PBE gives Pb2NbZrO6 [P4/mmm, no. 123] (biaxial ε∥ = +1%, (001) plane) a density of electronic states g(E) within roughly 0.2 eV on either side of the Fermi level of 0.378 states/eV per atom, an elastic strain energy of 2.833 meV per atom and an avg. in-plane stress (+ = tension) of 2.929 GPa. In experiments on Sb (R-3m) at ambient pressure, the volume is 30.20 Å³/atom (diffraction). SevenNet-l3i5 (machine-learned potential) gives rhombohedral Sb [R-3m] (at 0.5 GPa) a cell volume per atom of 31.7 A^3/atom. As measured, Cs2TeCl6 (J1_1 (K2PtCl6 type), Fm-3m) at ambient pressure has a = 10.45 Å. As measured, Cs2TeCl6 (K2PtCl6 type, Fm-3m) at ambient pressure has a density of 3.49 g/cm³ (298 K, pycnometry in toluene). PBEsol predicts that vacancy-ordered double perovskite Cs2TeCl6 (P = 3 GPa) has a lattice parameter along the a axis of 9.907 Å, a theoretical density of 4.140 g/cm3, a ⟨dNN⟩ of 2.742 Å, a shortest Cl nearest-neighbour distance of 2.525 Å, a distance from chlorine to the furthest atom in its first coordination sphere of 2.525 Å and a volumetric change of -14.55 %. LDA gives Sr2MoCrO6 [P4/mmm, no. 123] (biaxial ε∥ = -1%, (001) plane) (remark: not the ground state; doubtful) an elastic strain energy of 3.238 meV per atom. revPBE predicts that Ba2MnNiO6 [P4/mmm, no. 123] (under uniaxial strain of +1% in the [110] direction) has a density of electronic states g(E) within roughly 0.2 eV on either side of the Fermi level of 0.994 states/eV per atom, a spin polarization near EF of -0.06 % and a maximum local spin moment of 2.480 μ_B. PBE gives ordered Sr0.5Ca0.5CuSb [P-3m1, no. 164] (remark: doubtful) a density of electronic states g(E) within roughly 0.2 eV on either side of the Fermi level of 0.068 states/eV per atom. As measured, unstrained WSe2 (2H, P63/mmc) has a smallest direct gap of 1.73 eV. HSE06@PBE gives 2H-WSe2 (biaxial ε∥ = -1.6%, (0001) plane) a theoretical minimum vertical band gap of 2.323 eV. PBE+D3(BJ) predicts that Sn3MgO4 [Amm2] has a conduction-band effective mass of 0.32 m_0.